| Compound | Space group | Case | experimental value | Theory | Calculated E<sub>g</sub> [eV] |
|---|---|---|---|---|---|
| Rh2CuAl | P4/mmm | - | - | AM05 | 0.00 |
| ordered AlAs<sub>0.6</sub>Sb<sub>0.4</sub> | R3m | - | - | HSE06 | 1.36 |
| ordered Mg<sub>0.25</sub>Zn<sub>0.75</sub>Te | P-43m | +3% biaxial strain in (110), no Poisson relaxation | unstrained Mg0.25Zn0.75Te (alloy, F-43m): band gap 2.4 eV (UV-vis-NIR transmittance) | evGW0@r2SCAN | 2.29 |
| TaW<sub>2</sub>Ru | Pm | - | - | PBEsol | 0.00 |
| ε-InSe | P-6m2 | +2.25% shear strain between [1-100] and [0001] | unstrained InSe (P-6m2): band gap 1.31 eV (4 K, near-band-edge photoluminescence peak) | r²SCAN | 0.87 |
| ordered TaGa<sub>0.5</sub>Al<sub>0.5</sub> | C2 | - | - | HISS | 0.00 |
| Ba<sub>2</sub>BO<sub>3</sub>Br | P321 | - | - | LDA | 2.76 |
| La<sub>2</sub>Zn<sub>3</sub> | P-3m1 | same cell size and shape as Sr<sub>2</sub>Zn<sub>3</sub> | - | HSE06 | 0.00 |